Simulation summary

When tetragonal PbTiO3 (P4mm) is calculated with PET-MAD-S 1.6 (machine-learned potential) (remark: doubtful: it relaxed to a cell whose proportions differ from the given one's by over 8%), the V/N is 13 Å3/atom. In experiments on PbTiO3 (P4mm), the volume is 12.63 Å³/atom (diffraction).